Calculated properties

Within PBE+D3(BJ), an arsenic dopant on a selenium site (As$_{\mathrm{Se}}$) in trigonal In$_4$Te$_2$SeS (P3m1, No. 156) (1 out of 4) is found to have a cell parameter a of 4.150 Å, a c of 16.49 Å, a mean distance between the dopant and its 3 nearest neighbours of 2.630 Å and a lattice volume change on a per-atom basis of -1.026 %.
A zinc dopant on a magnesium site (Zn$_{\mathrm{Mg}}$) in hexagonal Al$_3$Mg$_2$La (P6/mmm, No. 191) (1 out of 12) was studied in GGA-PBEsol, where its cell parameter a equals 5.683 Å, its c equals 4.560 Å, its mean distance between the dopant and its 6 nearest neighbours equals 2.742 Å and its lattice volume change on a per-atom basis equals -1.115 %.
A molybdenum dopant on a tungsten site (Mo$_{\mathrm{W}}$) (next to 1 Ge and 9 Si) in orthorhombic W$_3$GeSi$_5$ (Fmm2, No. 42) (1 out of 9) was studied in r²SCAN, where its cell parameter a equals 4.569 Å, its b equals 13.71 Å, its c equals 7.865 Å, its mean distance between the dopant and its 10 nearest neighbours equals 2.625 Å and its lattice volume change on a per-atom basis equals -0.027 %.
Within r²SCAN, tetragonal Pb$_2$SSe (P4/mmm, No. 123) is found to have a cell parameter a of 4.299 Å, a c of 6.085 Å, a mass per unit volume of 7.759 g cm⁻³, a ⟨d$_{NN}$⟩ of 3.040 Å and an average nearest-neighbor distance around S (CN = 6) of 3.041 Å.
Within r²SCAN, a fluorine dopant on an oxygen site (F$_{\mathrm{O}}$) (4-fold site) in orthorhombic Hf$_2$SnBaO$_6$ (Pmm2, No. 25) (with 8.33% fluorine) is found to have a cell parameter a of 4.154 Å, a b of 8.337 Å, a c of 4.191 Å, a mean distance between the dopant and its 2 nearest neighbours of 2.219 Å and a lattice volume change on a per-atom basis of 1.488 %.
Within GGA-PBEsol, trigonal In$_3$GaN$_4$ (P3m1, No. 156) is found to have a cell parameter a of 3.442 Å and a c of 11.22 Å.
orthorhombic MnSeO$_3$ (manganese(II) selenite) (Pnma, No. 62) was studied in r²SCAN (remark: not the ground state), where its cell parameter a equals 6.090 Å, its b equals 7.845 Å, its c equals 5.152 Å, its mass per unit volume equals 4.909 g cm⁻³, its ⟨d$_{NN}$⟩ equals 1.815 Å and its shortest interatomic contact equals 1.725 Å. In experiments on it, a = 6.094, b = 7.865, c = 5.143 Å (295 K, powder XRD, on the paper's own axes).
Ga substituting for Zn (site 1 of 2) in Mg2ZnO3 (P3m1) (1 in 6) was studied in DFT-LDA, where its cell parameter a equals 3.241 Å, its c equals 15.27 Å, its mean distance between the dopant and its 4 nearest neighbours equals 1.881 Å and its lattice volume change on a per-atom basis equals 0.887 %.
Within r²SCAN, an arsenic dopant on a silicon site (As$_{\mathrm{Si}}$) (next to 4 Co, 2 Ni and 2 Si) in orthorhombic NiCoSi$_2$ (Pmc2$_1$, No. 26) (1 out of 16) is found to have a cell parameter a of 3.185 Å, a b of 5.737 Å, a c of 5.157 Å, a mean distance between the dopant and its 8 nearest neighbours of 2.431 Å and a lattice volume change on a per-atom basis of 0.824 %.
Within GGA-PBE, tetragonal AgI (silver monoiodide) (I$\bar{4}$m2, No. 119) (ε$_{biaxial}$ = +3%, strain plane (001)) is found to have a cell parameter a of 4.827 Å and a c of 6.313 Å.
orthorhombic ZrO$_2$ (zirconium(IV) oxide) (Pca2$_1$, No. 29) was studied in GGA-PBEsol, where its cell parameter a equals 5.258 Å, its b equals 5.054 Å, its c equals 5.074 Å, its mass per unit volume equals 6.070 g cm⁻³, its ⟨d$_{NN}$⟩ equals 2.068 Å and its shortest interatomic contact equals 2.037 Å. Experimentally, ZrO2 (Pca21) has a = 5.26, b = 5.068, c = 5.077 Å (diffraction, on the paper's own axes). Experimentally, ZrO2 (phase not stated) has a density of 6.1 g/cm³ (ceramic, hot isostatically pressed).
An antimony dopant on a silicon site (Sb$_{\mathrm{Si}}$) in tetragonal InPt$_5$Si (P4/mmm, No. 123) (1 out of 4) was studied in DFT-LDA, where its cell parameter a equals 3.958 Å, its c equals 7.088 Å, its mean distance between the dopant and its 8 nearest neighbours equals 2.572 Å and its lattice volume change on a per-atom basis equals 2.592 %.
rhombohedral InAlSbBi (R3m, No. 160) was studied in GGA-PBE, where its cell parameter a equals 4.613 Å, its c equals 22.55 Å, its mass per unit volume equals 5.664 g cm⁻³, its ⟨d$_{NN}$⟩ equals 2.758 Å and its shortest interatomic contact equals 2.691 Å.
O substituting for C in Nb2CP (P63/mmc) (1 in 8) was studied in r²SCAN, where its cell parameter a equals 3.310 Å, its c equals 11.52 Å, its mean distance between the dopant and its 6 nearest neighbours equals 2.323 Å and its lattice volume change on a per-atom basis equals 0.141 %.
SrCuFeO3 (Amm2) was studied in GGA-PBEsol, where its cell parameter a equals 3.437 Å, its b equals 3.947 Å, its c equals 11.49 Å, its mass per unit volume equals 5.434 g cm⁻³, its ⟨d$_{NN}$⟩ equals 2.010 Å and its shortest interatomic contact equals 1.850 Å.
Within GGA-PBE, B substituting for C (site 1 of 2) in Si6GeC5 (P31m) (1 in 15) is found to have a cell parameter a of 5.603 Å, a c of 5.361 Å, a mean distance between the dopant and its 4 nearest neighbours of 1.964 Å and a lattice volume change on a per-atom basis of 0.990 %.
Ni substituting for Co in Hf2CoCuGe2 (R3m) (1 in 4) was studied in GGA-PBEsol, where its cell parameter a equals 4.119 Å, its c equals 20.18 Å, its mean distance between the dopant and its 8 nearest neighbours equals 2.508 Å and its lattice volume change on a per-atom basis equals 0.118 %.
Within GGA-PBEsol, Ga substituting for Zn (site 3 of 3) in MgZnO2 (C2) (1 in 9) is found to have a cell parameter a of 4.582 Å, a b of 13.69 Å, a c of 4.572 Å, a mean distance between the dopant and its 4 nearest neighbours of 1.892 Å and a lattice volume change on a per-atom basis of 0.789 %.
monoclinic IrRu$_3$O$_8$ (C2/m, No. 12) was studied in GGA-PBE, where its cell parameter a equals 9.046 Å, its b equals 6.288 Å and its c equals 4.524 Å.
cubic NiSi$_2$ (nickel disilicide) (Fm$\bar{3}$m, No. 225) was studied in GGA-PBEsol, where its cell parameter a equals 5.389 Å, its mass per unit volume equals 4.874 g cm⁻³, its ⟨d$_{NN}$⟩ equals 2.334 Å and its shortest interatomic contact equals 2.334 Å. In the lab, it shows a = 5.406 Å (cubic Fm-3m, diffraction) and a density of 4.83 g/cm³ (cubic, 298 K).
Within GGA-PBE, a (100)-cut slab of MoW (≈8-Å-thick layer) is found to have a cell parameter a of 4.470 Å, a b of 4.496 Å, a ⟨d$_{NN}$⟩ of 2.663 Å and a distance between the outermost atomic planes of 6.079 Å.
Within r²SCAN, 4H-carborundum is found to have a cell parameter a of 3.077 Å, a c of 10.07 Å, a mass per unit volume of 3.225 g cm⁻³, a ⟨d$_{NN}$⟩ of 1.884 Å and a d$_{min}$ (non-H atoms only) of 1.883 Å. Measurements on SiC (P63mc) find a = 3.073, c = 10.115 Å (4H) and a density of 3.211 g/cm³ (4H).
Within r²SCAN, hexagonal SrGa$_2$ (strontium digallide) (P6/mmm, No. 191) is found to have a cell parameter a of 4.305 Å and a c of 4.804 Å. As measured, it has a = 4.344, c = 4.732 Å (AlB2 type).
Hf2ZrS6 (C2/m) was studied in PBE+D3(BJ), where its cell parameter a equals 18.75 Å, its b equals 3.612 Å, its c equals 5.742 Å, its mass per unit volume equals 5.470 g cm⁻³, its ⟨d$_{NN}$⟩ equals 2.537 Å and its lattice parameter β (conventional cell) equals 90.02 degrees.
Ge3C (R3m) was studied in GGA-PBE, where its cell parameter a equals 3.663 Å, its c equals 18.40 Å, its mass per unit volume equals 5.357 g cm⁻³, its ⟨d$_{NN}$⟩ equals 2.144 Å and its shortest interatomic contact equals 2.008 Å.
Within GGA-PBEsol, a titanium dopant on a scandium site (Ti$_{\mathrm{Sc}}$) in rhombohedral Al$_3$ScO$_6$ (R3, No. 146) (1 out of 4) is found to have a cell parameter a of 4.911 Å, a c of 13.22 Å, a mean distance between the dopant and its 6 nearest neighbours of 2.058 Å and a lattice volume change on a per-atom basis of -0.408 %.
monoclinic SnHfS$_4$ (P2$_1$, No. 4) was studied in GGA-PBEsol, where its cell parameter a equals 6.265 Å, its b equals 6.056 Å, its c equals 6.756 Å, its mass per unit volume equals 5.560 g cm⁻³, its ⟨d$_{NN}$⟩ equals 2.491 Å and its lattice parameter β (conventional cell) equals 97.50 degrees.
A tin dopant on a bismuth site (Sn$_{\mathrm{Bi}}$) in a sheet of BiSbSeTe$_2$ (1 out of 4) was studied in GGA-PBE, where its cell parameter a equals 4.278 Å, its b equals 7.416 Å, its distance between the outermost atomic planes equals 7.202 Å, its mean distance between the dopant and its 6 nearest neighbours equals 3.016 Å and its relative change in area per atom equals -0.371 %.
A nitrogen dopant on a carbon site (N$_{\mathrm{C}}$) (site 3 of 5) in rhombohedral SnSi$_4$C$_5$ (R3m, No. 160) (with 20% nitrogen) was studied in GGA-PBEsol, where its cell parameter a equals 3.187 Å, its c equals 38.52 Å, its mean distance between the dopant and its 4 nearest neighbours equals 1.910 Å and its lattice volume change on a per-atom basis equals -0.929 %.
Hf substituting for Nb in Li2TaNbO6 (R3) (1 in 4) was studied in GGA-PBE, where its cell parameter a equals 5.204 Å, its c equals 14.03 Å, its mean distance between the dopant and its 6 nearest neighbours equals 2.078 Å and its lattice volume change on a per-atom basis equals 1.095 %.
Within r²SCAN, Zr substituting for Ta (site 2 of 2) in Hf2Ta2NbC5 (Cm) (1 in 6) is found to have a cell parameter a of 5.573 Å, a b of 3.218 Å, a c of 13.26 Å, a mean distance between the dopant and its 6 nearest neighbours of 2.300 Å and a lattice volume change on a per-atom basis of 1.051 %.
monoclinic NiCoSe$_4$ (P2/m, No. 10) was studied in GGA-PBEsol, where its cell parameter a equals 4.836 Å, its b equals 3.612 Å, its c equals 5.791 Å, its mass per unit volume equals 7.118 g cm⁻³, its ⟨d$_{NN}$⟩ equals 2.369 Å and its lattice parameter β (conventional cell) equals 90.08 degrees.